1. NiRe₂O₈ (P-3m1, no. 164), biaxially strained by +2% in the (0001) plane: SCAN+rVV10 volume 14.8 Å³ per atom
2. TiV2Ru (F-43m), at 6 GPa: PBEsol lowest optical phonon at the zone centre (negative if imaginary) 232.9 cm⁻¹
3. LaCuSi (P63/mmc), on the lattice of LaZnSi: HSE06 lowest optical phonon at the zone centre (negative if imaginary) 74.68 cm⁻¹
4. Pt₂IrCu₃ (P4/mmm, no. 123): MACE-MPA-0 (machine-learned potential) lowest optical phonon at the zone centre (negative if imaginary) 60.74 cm⁻¹
5. RbHI₂ (I4/mcm, no. 140): PBEsol volume 36.6 Å³ per atom
6. Na2Au2Se3S (Amm2): r2SCAN formation energy -0.57 eV per atom
7. HfSnSe₂Te₂ (P3m1, no. 156): optB88-vdW (remark: without LO-TO splitting) highest zone-center phonon 206 cm⁻¹
8. MgZn₄S₄Te (P1, no. 1): OFR2 hole mass (harmonic mean over directions) 0.448 m_e
9. CaMg₅As₄ (P-3m1, no. 164): optB88-vdW elastic constant C33 88.29 GPa, elastic constant C44 21.65 GPa, Poisson's ratio (Hill average) 0.318, longitudinal speed of sound in a polycrystal 4.901 km/s, transverse speed of sound in a polycrystal 2.531 km/s, elastic Debye temperature 298.3 K
10. CsGaTe₂ (C2/c, no. 15): PBEsol lowest optical phonon at the zone centre (negative if imaginary) 17.68 cm⁻¹, mean electronic relative permittivity 6.002, long-wavelength refractive index (mean over directions) 2.450
11. BaIrNiCu (R3m, no. 160), (0001) biaxial strain, ε_∥ = +1.6%, ε_⊥ = 0: r2SCAN mean distance to the nearest neighbour 2.603 Å, shortest distance from Ni to its first shell of neighbours 2.491 Å, longest distance from Ni to its first shell of neighbours 2.535 Å
12. Pb₂SSe (C2/m, no. 12), (001) biaxial strain, ε_∥ = -3%, ε_⊥ = 0: r2SCAN theoretical band gap 0.26 eV; vs lab value: unstrained PbS0.5Se0.5 (alloy, Fm-3m): band gap = 0.33 eV (300 K)